First-principles data

At the LDA level, TiZr2Se6 (R-3) (remark: without LO-TO splitting) shows a top optical phonon of 268 cm-1. At the PBE+D3(BJ) level, WHfS₃Te (P3m1, No. 156) (at a pressure of 2 GPa) shows a density of states within about 0.2 eV of the Fermi level of 0.387 states/eV per atom. According to PBE0, ScZnAlC2 (P-4m2) (at 3 GPa) has a calculated band gap of 2.15 eV. At the PBEsol level, NaLiTaNbO₆ (R3, No. 146) shows a volume of 11.3 Å³/atom. At the PET-OMat-S (machine-learned potential) level, Zr₄Nb₂C₃N₃ (P3m1, No. 156) (remark: without LO-TO splitting) shows a top optical phonon of 611 cm-1. At the PBE level, TiNb₅CN₅ (P3m1, No. 156) (at a pressure of 8 GPa) shows a density of states within about 0.4 eV of the Fermi level of 0.428 states/eV per atom. According to PBEsol, delta-AuSn (P63/mmc) has a volume of 22.5 Å³/atom. In the lab, it shows a volume of 22.35 Å³/atom (diffraction). According to PBE, Al₃P₂As (P3m1, No. 156) (under uniaxial strain of -1.2% in the [0001] direction) has a mean transverse strain of 0.248 %. At the PET-OMat-S (machine-learned potential) level, Al₅C₃N (P6₃mc, No. 186) shows a volume of 11.5 Å³/atom. Experimentally, Al5C3N (P63mc) has a volume of 11.22 Å³/atom (diffraction). At the PBE level, RbLuSe₂ (R3̄m, No. 166) (under uniaxial strain of +1.5% in the [0001] direction) shows a volume of 30.2 Å³/atom. Measurements on unstrained RbLuSe2 (R-3m) find a volume of 29.06 Å³/atom (153 K, diffraction). According to LDA, zinc-blende SiGe (at a pressure of 2 GPa) has a calculated band gap of 0.40 eV. Experimentally, Si0.5Ge0.5 (alloy, amorphous) has an optical gap of 1.45 eV (film, hydrogenated a-Si,Ge:H, about 50 at.% Ge, glow discharge, Tauc plot). At the PBE level, NiPt₆Ga (P4/mmm, No. 123) (remark: doubtful: it includes the strain energy of another functional's geometry) shows an energy of formation of -0.19 eV/atom. According to SevenNet-l3i5+D3(BJ) (machine-learned potential), NaVO2 (R-3m) (+3% biaxial strain in the (001) plane) (remark: not the ground state; without LO-TO splitting) has a top optical phonon of 492 cm-1. According to SCAN, Ba₂HfReO₆ (P4/mmm, No. 123) has a volume of 13.7 Å³/atom. According to PBE, Al₃AsSb₂ (Imm2, No. 44) has a longest distance from Sb to its first shell of neighbours of 2.696 Å. At the r2SCAN level, L21 MnNi₂Si shows an elastic constant C12 of 184.2 GPa, an elastic constant C44 of 92.20 GPa, a largest spin moment on one atom of 3.685 μB and a Poisson's ratio (Hill average) of 0.390. According to PBE, InGaAlAs3 (P3m1) (+1.5% uniaxial strain along [11-20]) has an energy relative to the unstrained cell of 1.347 meV/atom and a uniaxial stress, positive in tension of 1.178 GPa. At the LDA level, Ni shows an elastic Debye temperature of 524.5 K. In the lab, Ni (Fm-3m) shows a Debye temperature of 450 K (low-temperature value). According to PBE, ZrPtGe (F4̄3m, No. 216) has a hole mass (harmonic mean over directions) of 0.372 m_e, a shear modulus (Hill average) of 59.80 GPa, a Young's modulus (Hill average) of 157.7 GPa, an elastic constant C11 of 203.5 GPa and an elastic constant C12 of 115.4 GPa. At the PBE level, Sr2CoReO6 (I4/m) (remark: not the ground state) shows an energy of formation of -2.06 eV/atom. According to PBE, YIn3N4 (Cmmm) has a density of 7.537 g/cm³, a mean distance to the nearest neighbour of 2.351 Å, a lattice constant a of 6.704 Å, a lattice constant b of 9.460 Å, a lattice constant c of 3.400 Å and a mean distance from the In site to its 6 nearest neighbours of 2.374 Å. According to PET-OMAD-S (machine-learned potential), HfZrRe₂Si₂ (Amm2, No. 38) has a volume of 15.6 Å³/atom. At the HSE06@PBE level, La₃YO₆ (R3̄, No. 148) (-1% biaxial strain parallel to (0001)) shows a calculated band gap of 5.60 eV. At the PBE level, Hf₈O₁₃ (R3̄, No. 148) (+1.6% (101̄0) biaxial strain, out-of-plane dimension fixed) shows a mean electron mass of 0.48 m_e.